First-principles data

iron pyrite (FeS2), no spin
functional: r2SCAN+rVV10
volume: 13.0 Å³/atom
measured: FeS2 (Pa-3): volume 13.25 Å³/atom (295 K, diffraction)

CaZr2Ir2 (#139)
functional: r2SCAN
formation energy: -0.61 eV/atom

Li12Ag6In (#148), (0001) surface
functional: r2SCAN
work function: 3.55 eV

Ti3WC4 (#166)
functional: r2SCAN
volume: 10.2 Å³/atom

Hf3Bi2Sb (#63)
functional: r2SCAN
shear modulus: 58 GPa
Young's modulus: 146 GPa

monoclinic NaSbS2 (#15)
functional: r2SCAN, without spin-orbit coupling, over all directions
electron effective mass: 0.44 m_e

RuCuGa2 (#139)
functional: r2SCAN
density: 9.46 g/cm³
cohesive energy: 4.16 eV/atom
states at Fermi level: 0.391 per eV per atom

Gd12Ta3VO28 (C2/m)
functional: r2SCAN
volume: 13.4 Å³/atom

walstromite (BaCa2Si3O9)
functional: r2SCAN
density: 3.71 g/cm³
energy above competing phases: -8 meV/atom
cohesive energy: 6.33 eV/atom
measured: density 3.73 g/cm³ (walstromite, synthetic, X-ray cell)

HgBeTe2 (#122)
functional: HSE06
calculated least direct gap: 1.89 eV
calculated band gap with spin-orbit coupling: 1.59 eV

Hf6RuPb2 (#189)
functional: r2SCAN
bulk modulus: 120 GPa

Co19Si8B4 (#5), (11-2) surface
functional: r2SCAN
surface energy: 2.31 J/m2

AgGa15Bi8P8 (#5)
functional: r2SCAN+rVV10
volume: 25.1 Å³/atom

Rb2CO3 (#14)
functional: HSE06
calculated band gap: 5.29 eV

Sc3MgRu2 (#123)
functional: r2SCAN, Reuss's bound at 300 K
Reuss bulk modulus at 300 K by r2SCAN: 75.6 GPa

ordered CoGa0.5Al0.5 (#123)
functional: r2SCAN
energy of the cheapest swap of two unlike atoms: 0.04 eV

Ca5Ti2N6 (C2/c)
functional: r2SCAN
volume: 16.0 Å³/atom

Ca2TaMoO6 (P21/m), (10-1) surface
functional: r2SCAN
ionization potential: 2.24 eV

V2Mo (#69)
functional: r2SCAN
density: 7.81 g/cm³
energy above competing phases: 34 meV/atom
cohesive energy: 5.06 eV/atom
states at Fermi level: 1.04 per eV per atom

TiTaSbO6 (#2), (001) surface
functional: the study of adsorption in HSE06 (starting from r2SCAN's structures)
adsorption energy of CO by HSE06: -0.03 eV

TeBrCl (#14)
functional: HSE06
calculated band gap: 1.15 eV

SbAs (#160)
functional: rev-vdW-DF2
magnetic moment: 0.00 μB/atom

Mn2FeGe3 (#65), (001) surface, slab: large
functional: RPBE
adsorption energy of H by RPBE: -0.75 eV
adsorption energy of S by RPBE: -1.77 eV
adsorption energy of H less that of S by RPBE: 1.02 eV

Pb2MgO5 (Cmcm), (110) surface
functional: r2SCAN
ionization potential: 6.91 eV

Bi3FeO6 (#36), (110) surface
functional: the study of adsorption in HSE06 (starting from r2SCAN's structures)
adsorption energy of H by HSE06: -0.54 eV

Ag2CdGeTeSe3 (P1), (011) surface
functional: r2SCAN+rVV10
remark: perhaps lowered by a distortion
surface energy: 0.43 J/m2

Ba2VO4 (#139), (001) surface
functional: r2SCAN+U
adsorption energy of H on an anion: -0.06 eV

Cs3(CO3)Cl (R-3c), (10-14) surface
functional: r2SCAN+rVV10
semilocal electron affinity: 0.06 eV
semilocal ionisation energy: 4.01 eV

Li3La3In8 (#71)
functional: r2SCAN+rVV10
density: 6.44 g/cm³
energy above competing phases: 15 meV/atom
cohesive energy: 3.32 eV/atom
states at Fermi level: 0.32 per eV per atom

MnCoSn4 (#97)
functional: r2SCAN
volume: 19.5 Å³/atom

Hf2SiAs3 (#115), (001) surface
functional: r2SCAN
remark: on (001), C next to Hf, O to As
barrier to splitting adsorbed CO2 in r2SCAN: 2.21 eV
barrier to splitting gaseous CO2 in r2SCAN: 2.098 eV
transition-state energy for splitting CO2 in r2SCAN: 2.10 eV

ordered AlSb0.5As0.5 (#122)
functional: r2SCAN+rVV10
volume: 25.8 Å³/atom